DFT results

When Y3Ga8 (Immm) is calculated with DFT-PBEsol, the atomic volume is 19.4 A^3/atom. We ran PW91 on Sn2CaLi (F-43m) and found that its atomic volume is 26.6 A^3/atom. When Sn3CGe2 (I-4m2) ((001)-plane biaxial strain: +2.25%) is calculated with DFT-PBE, the atomic volume is 25.5 A^3/atom. When β-silicon carbide ((111)-plane biaxial strain: +1.5%) is calculated with PET-OMAD-S (machine-learned potential), the atomic volume is 10.6 A^3/atom. Measurements on unstrained SiC (F-43m) find a volume of 10.35 Å³/atom (diffraction). When ordered TlGeCl1.5Br1.5 (P-4m2) is calculated with DFT (LDA), the atomic volume is 27.9 A^3/atom. We ran MEAM (force field) on Ni2FeMn (P4/mmm) (remark: doubtful: it relaxed to a cell whose proportions differ from the given one's by over 8%) and found that its atomic volume is 11.6 A^3/atom. When Ni2Pt3Fe (Pmmm) ((001)-plane biaxial strain: +0.5%) is calculated with EAM (force field), the atomic volume is 12.7 A^3/atom. When ordered BaZr0.5Ti0.5O3 (P4/mmm) (at 5 GPa) is calculated with DFT-PBE, the atomic volume is 13.8 A^3/atom. We ran MACE-MPA-0 (machine-learned potential) on V3Ga3N8 (P-6) and found that its atomic volume is 13.3 A^3/atom. When MoNbN2 (P-6m2) (at 7.5 GPa) is calculated with DFT-r2SCAN, the atomic volume is 10.2 A^3/atom. We ran DFT-PBE on HfZr2NbO8 (I-4) and found that its atomic volume is 11.4 A^3/atom. When barium metal-I is calculated with r2SCAN+D4, the atomic volume is 64.7 A^3/atom. In the lab, it shows a volume of 63.44 Å³/atom (300 K, diffraction).